Calculated properties

Q: What does GGA-PBE give for InBiS3 in Pnma?
A: The theoretical lowest direct bandgap is 1.80 eV.
In the lab, InBiS3 (Pnma) shows a band gap of 1.3 eV (film, 500 nm, optical absorption).

Q: What does G₀W₀@HSE06 give for ScNi2SbO6 in R3?
A: The G0W0/HSE06 lowest spin-allowed direct bandgap is 5.14 eV, the CBM exchange splitting (G0W0, HSE06 starting point) is 0.00 eV, the bandgap from single-shot GW on top of HSE06 is 5.12 eV and the VBM exchange splitting ΔEex (G₀W₀/HSE06) is 0.00 eV.

Task: estimate the r²SCAN result for InIr2Ac2 in P4/mbm.
Answer: density 12.18 g/cm^3, atomisation energy per atom 5.34 eV per atom and DOS at EF 0.464 per eV per atom

Task: estimate the HSE result for TlBrO3 in R3m.
Answer: theoretical E_gap 4.54 eV

Task: estimate the r²SCAN result for B7O9Cl3 in R3.
Answer: magnetization M 0.00 μB per atom

Q: What does r²SCAN give for NiFeGe in Cmcm?
A: The V/N is 12.1 Å³ per atom.

Task: estimate the PBEsol+U+V result for K3Fe4S6 in C2/m (element: Fe).
Answer: average U value from linear response theory 5.77 eV, average metal–ligand intersite Hubbard V from linear response 0.38 eV and d-state share of the valence band edge calculated with PBEsol+U+V 14 %

Task: estimate the HSE result for MnKO2 in Pmmn.
Answer: enthalpy of formation -1.78 eV per atom